HfSiC2 (P6_3mc)
functional: GLLB-SC
computed VBM–CBM gap: 2.2 eV

MnBi2Te4, freestanding sheet
functional: r²SCAN
ionization potential (IP): 5.1 eV

δ-Ni2Si, under biaxial strain of +3% in the (001) plane
functional: PBEsol
cell volume per atom: 11 Å³/atom
measured: unstrained Ni2Si (Pnma): volume = 10.87 Å³/atom (diffraction)

HfTiN (Pmn2_1)
functional: PET-OMAD-S (machine-learned potential)
cell volume per atom: 13 Å³/atom

Cu3TeS3Cl (R3m), under biaxial strain of -1.6% in the (0001) plane
functional: PBE+D3(BJ)
computed VBM–CBM gap: 0.8 eV

CuAsSe2 (P-4m2)
functional: PET-OMAD-S (machine-learned potential)
relative energy E_rel (reference: R3m structure): -15.16 meV atom⁻¹

B2 RhAl
functional: PBEsol
DOS within ~0.2 eV of EF: 0.266 states/eV per atom
⟨vF⟩: 5.736 10⁵ m/s
relative energy E_rel (reference: P3m1 structure): -723.7 meV atom⁻¹

BaZnC2O6 (R-3m)
functional: PBEsol
average electron effective mass: 0.64 m₀

cubic perovskite SrHfO3
functional: PBEsol
remark: without LO-TO splitting
maximum zone-center phonon frequency (no LO-TO splitting): 589 1/cm

LaRu2Ge2 (I4/mmm), +1% biaxial strain in the (110) plane
functional: MACE-MPA-0 (machine-learned potential)
remark: without LO-TO splitting
maximum zone-center phonon frequency (no LO-TO splitting): 252 1/cm

InGaAlP3 (P3m1)
functional: GFN1-xTB (tight binding)
C44: 25.92 GPa
Poisson's ratio (Voigt–Reuss–Hill average): 0.306
empirical Vickers hardness estimate: 4.724 GPa
longitudinal sound speed in the polycrystalline material: 5.555 km/s
vt (polycrystal): 2.934 km/s
elastic Debye temperature θD: 342.5 K

SbAlO3 (P4mm), on the lattice of SbFeO3
functional: LDA
average electron effective mass: 0.33 m₀